Calculated properties

Zn2CdO3 (Cmc21) was studied in DFT-PBE, where its length of lattice vector a equals 10.23 Å, its unit-cell parameter b equals 5.902 Å, its c lattice constant equals 5.425 Å, its volumetric mass density equals 5.902 g/cm3, its average nearest-neighbor distance equals 2.034 Å and its minimum first-shell coordination distance d_min of O equals 1.996 Å.
ZnSnO2 (P4mm) was studied in PBE+D3(BJ), where its length of lattice vector a equals 3.880 Å, its c lattice constant equals 4.468 Å, its volumetric mass density equals 5.335 g/cm3 and its average nearest-neighbor distance equals 2.071 Å.
Within DFT-PBEsol, L12 MnPt3 (Pm-3m) is found to have a V/N of 14.5 Å³/atom. As measured, it has a volume of 14.80 Å³/atom (diffraction).
Within GW (G₀W₀@PBE), La2YScO6 (Amm2) (external pressure of 15 GPa) is found to have a theoretical min. direct gap of 5.392 eV.
CdHg4S4Te (R3m) was studied in DFT-PBEsol, where its V/N equals 27.5 Å³/atom.
Sn2SiC3 (Cm) was studied in PET-OMat-S (machine-learned potential), where its lowest optical-branch frequency at the BZ center (negative for an imaginary mode) equals -45.28 1/cm.
Sr2Cu3InO7 (Pmmm) (at 4 GPa) was studied in DFT-PBE, where its distance from indium to the furthest atom in its first coordination sphere equals 2.342 Å and its relative volume change equals -3.041 %.
Within DFT-r2SCAN, InGa2Al3N6 (Cm) is found to have a hole effective mass (harmonic mean over directions) of 0.765 mₑ.
Within DFT (LDA), zinc blende indium phosphide (F-43m) (+2% (001) biaxial strain) is found to have an elastic strain energy of 5.572 meV per atom and a direction-averaged in-plane stress σip (positive for tension) of 1.736 GPa.
MgS (P63mc) (-2.25% biaxial strain in the (11-20) plane) was studied in DFT-HSE06, where its theoretical min. direct gap equals 4.537 eV.
Within DFT-HSE06, CuAu-ordered InGaP2 is found to have a theoretical min. direct gap of 1.613 eV. As measured, Ga0.5In0.5P (alloy, F-43m) has a band gap of 1.9 eV (298 K, direct, random alloy (disordered Ga/In)).
TiSi3C4 (Cm) was studied in DFT-r2SCAN, where its near-Fermi-level density of states (DOS, window half-width ≈ 0.2 eV) equals 0.182 states/eV per atom.
Within PET-MAD-S 1.6 (machine-learned potential), InAlSb2 (P-4m2) (-0.75% biaxial strain in the (001) plane) is found to have a V/N of 31.9 Å³/atom.
BaMgPCl (P4/nmm) was studied in RPBE, where its near-Fermi-level density of states (DOS, window half-width ≈ 0.2 eV) equals 0.113 states/eV per atom.
MgV4O8 (F-43m) was studied in revPBE (remark: doubtful: it includes the strain energy of another functional's geometry), where its ΔEf equals -2.23 eV per atom.
Within DFT-r2SCAN, Lu (lutetium) (P6_3/mmc) is found to have a near-Fermi-level density of states (DOS, window half-width ≈ 0.2 eV) of 1.662 states/eV per atom and a mean Fermi speed of 3.009 10⁵ m/s.
Within PBE+D3(BJ), CsO3Cl (R3m) (-1.5% (11-20) biaxial strain) is found to have an elastic strain energy of 0.920 meV per atom and a direction-averaged in-plane stress σip (positive for tension) of -0.494 GPa.
Er9W4Mn (P6_3/mmc) was studied in DFT-PBE, where its length of lattice vector a equals 9.401 Å and its c lattice constant equals 8.793 Å.
Nb3Si5C4Ge4 (Pm) was studied in DFT-PBE, where its near-Fermi-level density of states (DOS, window half-width ≈ 0.4 eV) equals 0.337 states/eV per atom.
Within MACE-MPA-0 (machine-learned potential), CuAl2 (copper dialuminide) (I4/mmm) (-1.2% (001) biaxial strain) is found to have a V/N of 14.4 Å³/atom. Experimentally, unstrained CuAl2 (I4/mcm) has a volume of 14.96 Å³/atom (diffraction).
ZrWC (P3m1) ((11-20)-plane biaxial strain: -2.25%, cell clamped out of plane) was studied in DFT-PBE, where its theoretical E_gap equals 0.00 eV.
HfTe2 (hafnium ditelluride) (P-3m1) (+2.4% uniaxial strain parallel to [0001]) was studied in PBE+D3(BJ), where its near-Fermi-level density of states (DOS, window half-width ≈ 0.2 eV) equals 0.300 states/eV per atom, its mean Fermi speed equals 5.161 10⁵ m/s, its elastic strain energy equals 2.334 meV per atom and its axial stress under uniaxial loading (tensile positive) equals 1.002 GPa.
Cu3Se2 (Cmm2) (-3.6% (001) biaxial strain) was studied in vdW-DF-C09, where its near-Fermi-level density of states (DOS, window half-width ≈ 0.2 eV) equals 0.743 states/eV per atom and its direction-averaged in-plane stress σip (positive for tension) equals -1.795 GPa.
Within DFT-r2SCAN, hexagonal cadmium telluride (P6_3mc) is found to have an elastic stiffness c33 of 70.39 GPa, an elastic stiffness c44 of 11.41 GPa, an isotropic Poisson ratio (VRH) of 0.348, a longitudinal sound velocity vl (polycrystalline) of 3.216 km/s, a shear sound speed (polycrystalline) of 1.551 km/s and a Debye temperature from elastic constants of 158.3 K. In the lab, CdTe (F-43m) shows a Poisson's ratio of 0.4. In the lab, CdTe (cubic, F-43m) shows a Debye temperature of 160 K. In the lab, CdTe (zincblende, F-43m) shows a longitudinal speed of sound of 3.4 km/s (300 K) and a transverse speed of sound of 1.7 km/s (300 K).